{"formula": "orthorhombic WMoSi₄ (110)", "sg": "Cmme, #67", "case": "d_slab = 3.9 Å", "xc": "PBEsol", "mean distance to the nearest neighbour [Å]": 2.400, "distance between the film's outermost nuclei [Å]": 3.881, "shortest distance between two atoms [Å]": 2.342}
{"formula": "tetragonal ZrO₂ (100)", "case": "d_slab = 7.2 Å", "xc": "r2SCAN+rVV10", "remark": "doubtful: it includes the strain energy of another functional's geometry", "surface energy [J/m2]": 1.44, "lab value": "ZrO2 (tetragonal, P42/nmc): mean surface energy 0.9 J/m² (nanostructure, surface enthalpy, nanocrystalline samples, area from XRD crystallite size, oxide melt solution calorimetry)"}
{"formula": "rhombohedral NaLiTaNbO₆", "sg": "R3, #146", "xc": "r2SCAN+rVV10", "remark": "doubtful: it includes the strain energy of another functional's geometry", "formation energy [eV/atom]": -2.88}
{"formula": "monoclinic In₂Ga₃AlAs₆", "sg": "Pm, #6", "case": "neutral Al antisite on the In site (site 1 of 2), 24-atom host supercell, chemical potentials taken from the elemental phases", "xc": "MACE-MPA-0 (machine-learned potential)", "formation energy [eV]": -0.50}
{"formula": "Sr2GaTaO6", "sg": "I4/m", "xc": "SevenNet-0 (machine-learned potential)", "volume [Å³/atom]": 12.7, "lab value": "volume 12.27 Å³/atom (298 K, diffraction)"}
{"formula": "trigonal K₂PtC₂ (112̄0)", "sg": "P3̄m1, #164", "case": "d_slab = 12.7 Å", "xc": "r2SCAN", "mean distance to the nearest neighbour [Å]": 2.048, "distance between the film's outermost nuclei [Å]": 10.16, "shortest distance between two atoms [Å]": 1.261}
{"formula": "B27-TiB (001)", "case": "d_slab = 9.1 Å", "xc": "PBE", "surface energy [J/m2]": 3.08}
{"formula": "AlN", "sg": "F-43m", "case": "(110) surface, 9.3 Å film", "xc": "LDA", "calculated smallest direct gap [eV]": 2.994, "lab value": "AlN (F-43m): smallest direct gap 5.93 eV (film, spectroscopic ellipsometry)"}
{"formula": "tetragonal SnPbSeTe (100)", "sg": "P4/nmm, #129", "case": "d_slab = 8.8 Å", "xc": "HSE06", "ionization energy [eV]": 4.70}
{"formula": "monoclinic WP₂", "sg": "C2/m, #12", "xc": "LDA", "density of states within about 0.2 eV of the Fermi level [states/eV per atom]": 0.268}
{"formula": "CoCu", "sg": "P-6m2", "xc": "PBEsol", "lowest optical phonon at the zone centre (negative if imaginary) [cm⁻¹]": 122.4}
{"formula": "SnGe2SeTe2", "sg": "P3m1", "case": "As substituting for Se, 1 in 4", "xc": "r2SCAN", "remark": "doubtful: it includes the strain energy of another functional's geometry", "substitution energy [eV]": 0.74}
{"formula": "orthorhombic NiSi", "sg": "Pmmn, #59", "xc": "PBE", "remark": "doubtful: it includes the strain energy of another functional's geometry", "formation energy [eV/atom]": -0.43, "lab value": "NiSi (Pnma): formation enthalpy -85.772 kJ/mol"}
{"formula": "trigonal MoSeTe", "sg": "P3̄m1, #164", "case": "freestanding sheet, 2 monolayers", "xc": "PBE+D3(BJ)", "mean distance to the nearest neighbour [Å]": 2.597, "height between the outermost atoms [Å]": 9.986, "mean spacing of the layers [Å]": 6.409}
{"formula": "Sb4Se3Te3", "sg": "Pm", "case": "Cl substituting for Se (site 1 of 3), 8.33% Cl", "xc": "PBE+D3(BJ)", "lattice constant a [Å]": 7.227, "lattice constant b [Å]": 4.175, "lattice constant c [Å]": 9.980, "mean distance from the doped site to its 3 nearest neighbours [Å]": 2.945, "change in volume per atom [%]": 1.220}
{"formula": "KNaTaNbO6", "sg": "Pmmm", "xc": "LDA", "calculated band gap [eV]": 1.82}
{"formula": "monoclinic Ga₃SeS₂", "sg": "C2/m, #12", "xc": "r2SCAN+rVV10", "mean electron effective mass [m_e]": 0.20}
{"formula": "tetragonal MoGeSi", "sg": "I4mm, #107", "case": "W dopant on a Mo site, 1 out of 9", "xc": "PET-MAD-S 1.6 (machine-learned potential)", "substitution energy [eV]": 0.57}
{"formula": "rock-salt SiC", "xc": "MACE-MPA-0 (machine-learned potential)", "shear modulus (Hill average) [GPa]": 204.3, "Young's modulus (Hill average) [GPa]": 457.9, "elastic constant C11 [GPa]": 426.3, "elastic constant C12 [GPa]": 88.68, "elastic constant C44 [GPa]": 232.0, "lab value": "SiC (alpha, P63mc): shear modulus 192 GPa (293 K); SiC (α, P63mc): Young's modulus 414 GPa (ceramic)"}
{"formula": "trigonal Y₃C₂I", "sg": "P3̄m1, #164", "case": "neutral missing Y atom (6-fold site), cell size N_atoms = 24", "xc": "r2SCAN", "net spin moment of the cell [μB]": 3.001, "largest spin moment on one atom [μB]": 0.344}
{"formula": "triclinic In₂Ga₂Se₃Te", "sg": "P1, #1", "case": "neutral In antisite on the Ga site (next to 1 Ga and 3 Se), +1% biaxial epitaxial strain on (100) (ordered-phase indexing), 32-atom simulation cell", "xc": "PBE+D3(BJ)", "mean outward shift of the defect site's first shell of neighbours [Å]": 0.158, "largest shift of a host atom [Å]": 0.167}
{"formula": "cubic SrTiO3", "sg": "Pm-3m", "case": "Ga substituting for Ti, 1 in 8", "xc": "RPBE", "remark": "doubtful: it includes the strain energy of another functional's geometry", "substitution energy [eV]": 5.68}
{"formula": "cubic Si₇C", "sg": "P4̄3m, #215", "case": "neutral Cu at an interstitial site, cell size N_atoms = 32", "xc": "r2SCAN", "largest shift of a host atom [Å]": 0.069}
{"formula": "MnCoAl₂", "case": "thin film exposing the (110) face, thickness ≈ 8 Å, Sn substituted for the outermost Al", "xc": "optB86b-vdW", "work function [eV]": 4.43}
{"formula": "rhombohedral MgAg", "sg": "R3̄m, #166", "case": "neutral missing Ag atom, cell size N_atoms = 32", "xc": "PBEsol", "mean outward shift of the defect site's first shell of neighbours [Å]": -0.010, "largest shift of a host atom [Å]": 0.072}
{"formula": "Heusler LiPd2Ga", "sg": "Fm-3m", "case": "neutral Pd-on-Li antisite, 32-atom cell", "xc": "AM05", "remark": "doubtful", "density of states within about 0.4 eV of the Fermi level [states/eV per atom]": 0.367}
{"formula": "CrVO4-type PVO₄", "xc": "SevenNet-0 (machine-learned potential)", "remark": "not the ground state", "volume [Å³/atom]": 11.3, "lab value": "volume 10.65 Å³/atom (diffraction)"}
{"formula": "zinc-blende SiGe", "sg": "F-43m", "case": "(110) surface, 7.8 Å film, hydrogen-capped", "xc": "r2SCAN", "calculated band gap [eV]": 1.48, "lab value": "Si0.5Ge0.5 (alloy, amorphous): optical gap 1.43 eV (film, hydrogenated a-Si,Ge:H, about 50 at.% Ge, magnetron sputtered, Tauc plot)"}
{"formula": "tetragonal CsTlClI (110)", "sg": "P4mm, #99", "case": "d_slab = 7.0 Å", "xc": "LDA", "ionization energy [eV]": 5.23}
{"formula": "wurtzite GaSb (101̄0)", "case": "d_slab = 14.9 Å", "xc": "PBEsol", "calculated smallest direct gap [eV]": 0.585, "lab value": "GaSb (P63mc): band gap 0.84 eV (nanostructure, monochromated valence EELS onset)"}
{"formula": "MgCdZn2S4", "sg": "P3m1", "case": "neutral Cd vacancy, under +1.5% of biaxial strain in the (0001) plane, 32-atom cell", "xc": "r2SCAN", "remark": "doubtful: the moment doesn't fit the electron count, so bands are partly filled on this k-mesh", "net spin moment of the cell [μB]": 1.555, "largest spin moment on one atom [μB]": 0.203}
{"formula": "As2Se3", "sg": "C2/m", "case": "neutral Se vacancy (site 1 of 3), 30-atom cell", "xc": "PBE+D3(BJ)", "calculated widest gap near the Fermi level [eV]": 0.582, "calculated gap between filled and empty levels [eV]": 0.582, "lab value": "undoped As2Se3 (amorphous): optical gap 1.8 eV (300 K, optical absorption)"}